antiperovskite La3InO in Pm-3m, at 0.5 GPa; WC; calculated electronic band gap 0.0 eV [lab value: La3InO (perovskite, Pm-3m) at ambient pressure: band gap = 0 eV (a metal, no gap)]
SiGe in Pmma, at 1 GPa; N12-SX; calculated electronic band gap 1.0 eV [lab value: Si0.5Ge0.5 (alloy, amorphous): optical gap = 1.45 eV (film, hydrogenated a-Si,Ge:H, about 50 at.% Ge, glow discharge, Tauc plot)]
IrNiCu2Al4 in Pmmm; PBEsol; calculated electronic band gap 0.0 eV
monoclinic CsAgH4N2 in Pm, #6; PBEsol; calculated electronic band gap 1.2 eV
LaTiN2 in R-3m; HSE06; calculated electronic band gap 0.0 eV
Pt4Cu in I4/m; HSE06; calculated electronic band gap 0.0 eV
tetragonal Y3Au2In in P4/mmm, #123; PBEsol; calculated electronic band gap 0.0 eV
Heusler TiPd2Sn; HSE06; calculated electronic band gap 0.0 eV
hexagonal MoO3 (molybdenum trioxide) in P63, #173; HSE06; calculated electronic band gap 3.6 eV [lab value: MoO3 (Pnma): optical gap = 3.05 eV (approximate)]
2H-barium nickelate in P63/mmc, #194, under biaxial strain of +1% in the (0001) plane; HSE06; calculated electronic band gap 3.2 eV
cubic RbGaH4 in F-43m, #216, +1% biaxial strain parallel to (111), zero out-of-plane strain; HSE06; calculated electronic band gap 5.9 eV
cubic Sc2IrCo in Fm-3m, #225; HSE06; calculated electronic band gap 0.0 eV
monoclinic Sr6SSe3Te2 in C2/m, #12; evGW0@r2SCAN; calculated electronic band gap 3.3 eV
Cu2GaBS4 in I-42m; HSE06; calculated electronic band gap 1.9 eV
trigonal CdSnTeO6 in P312, #149; HSE06; calculated electronic band gap 3.2 eV
Ba2CaWO6 in C2/m, -2% uniaxial strain along [001]; PBEsol; calculated electronic band gap 3.0 eV [lab value: unstrained Ba2CaWO6 (I4/m): optical gap = 3.6 eV (at room temperature, from the onset of optical absorption)]
tetragonal Cd2STe in P-4m2, #115, uniaxial [100] strain of +1.2%; HSE06; calculated electronic band gap 1.3 eV
monoclinic BaSrSc2S6 in Cm, #8; HSE06; calculated electronic band gap 3.0 eV
orthorhombic RhCu in Amm2, #38; r²SCAN; calculated electronic band gap 0.0 eV
Ti6InGaN2 in Fm-3m; PBEsol; calculated electronic band gap 0.0 eV
tetragonal Sr2GaO4 in I4/mmm, #139; HSE12s; calculated electronic band gap 0.0 eV
triclinic Ca2Ta2O7 (calcium pyrotantalate) in P-1, #2; HSE06; calculated electronic band gap 5.8 eV
PtAu3 in C2/m, +2.4% biaxial strain in the (001) plane, other dimensions held; optB88-vdW; calculated electronic band gap 0.0 eV
orthorhombic GeCu2O4 in Fddd, #70, under biaxial strain of +1% in the (110) plane; LDA; calculated electronic band gap 0.0 eV
monoclinic NiAg3 in C2/m, #12; PBEsol; calculated electronic band gap 0.0 eV
cubic MgRh2Ga in Fm-3m, #225; HSE06; calculated electronic band gap 0.0 eV
VGa in Cmcm, -0.75% biaxial strain in the (001) plane; HSE06; calculated electronic band gap 0.0 eV [lab value: unstrained VGa (phase not stated): band gap = 0 eV (a metal, no gap)]
triclinic Al4Te4BrClI2 in P1, #1; evGW0@r2SCAN; calculated electronic band gap 3.4 eV
CaHOBr in P63mc, on the lattice of SrHOBr; r²SCAN; calculated electronic band gap 4.8 eV
hexagonal TiCoGe in P-62m, #189, uniaxially strained by -3.6% along [11-20], zero transverse strain; PBEsol+DMFT; calculated electronic band gap 0.0 eV
rhombohedral CdS (cadmium sulfide) in R3m, #160; HSE06; calculated electronic band gap 2.2 eV [lab value: CdS (P63mc): band gap = 2.4 eV (295 K)]
rhombohedral Cd4HgSTe4 in R3m, #160; HSE06; calculated electronic band gap 0.7 eV